Cu₂CdSnO₄ [C2/m] / DFT-LDA (remark: doubtful: the gap is so narrow that the bands may be crossed or inverted) / calculated energy gap: 0.12 eV
Cs₂PbF₆ [Fm3̄m] / r2SCAN meta-GGA / calculated energy gap: 4.51 eV
tetragonal MoSi₂, 16 GPa / GGA-PBEsol / calculated energy gap: 0.00 eV
Ge₂Sb₂Se₂Te₃ [Cm], +1.5% biaxial strain parallel to (100) / HSE06 hybrid DFT / calculated energy gap: 0.00 eV
PtNiSi [F4̄3m] / GGA-PBEsol / calculated energy gap: 0.00 eV [expt.: PtNiSi (P-62m): band gap = 0 eV (metallic, no gap)]
GaBN₂ [P3m1] / r2SCANh / calculated energy gap: 4.59 eV
cubic ZrO₂ / HSE06 hybrid DFT / calculated energy gap: 5.07 eV [expt.: band gap = 5.8 eV (cubic fluorite, indirect)]
3C-SiC [F4̄3m], +3% biaxial strain parallel to (001) / PBE+D3 / calculated energy gap: 0.90 eV [expt.: unstrained SiC (3C, zincblende, F-43m): band gap = 2.4 eV (298 K)]
Fe₃Pt₂Ni₃ [P4mm], -4.5% strain along [110], no Poisson relaxation / GGA-PBEsol / calculated energy gap: 0.00 eV
Sc2O3 [Ia-3], on the lattice of Lu2O3 / PBE0 / calculated energy gap: 6.26 eV [expt.: unstrained Sc2O3 (Ia-3): band gap = 5.7 eV]
TiMoS₄ [P6̄m2], -1.5% biaxial strain parallel to (0001) / r2SCAN+D3(BJ) / calculated energy gap: 0.00 eV
HfTe₂ [Pa3̄] / rev-vdW-DF2 / calculated energy gap: 0.00 eV
NaI [Fm3̄m], +1.6% biaxial strain parallel to (110) / HSE06@PBE / calculated energy gap: 4.52 eV [expt.: unstrained NaI (Fm-3m): band gap = 5.8 eV]
Mg₃ZnGe₂O₈ [R3̄m] / PBEsol+D3(BJ) / calculated energy gap: 2.25 eV
Sc2In2GaN5 [Cm], +4.5% shear strain between [100] and [010] / GGA-PBEsol / calculated energy gap: 1.71 eV
Ge₃C [P4̄m2], under +3.6% shear between [100] and [001] / GFN1-xTB (tight binding) / calculated energy gap: 0.00 eV
B2S3 [R-3c] / HSE06@PBE / calculated energy gap: 2.17 eV [expt.: B2S3 (phase not stated): band gap = 3.7 eV]
LuYOsCu [F-43m] / r2SCAN meta-GGA / calculated energy gap: 0.00 eV
HfSnO₄ [Cmmm] / PBE0@PBE / calculated energy gap: 4.65 eV
Hf₂ZrSiO₈ [Pmm2] / RPBE / calculated energy gap: 1.76 eV
KHV2O6 [R3] / PW91 / calculated energy gap: 2.26 eV
ZnSnPAs [I2₁2₁2₁], uniaxially strained by -1.5% along [001] / PBE0 / calculated energy gap: 1.83 eV
Ti2CoNiGe2 [Pmn21], +2.4% biaxial strain in the (001) plane, other dimensions held / r2SCAN meta-GGA / calculated energy gap: 0.00 eV
Hf₃ZrO₈ [Pmm2] / HSE06@PBE / calculated energy gap: 6.38 eV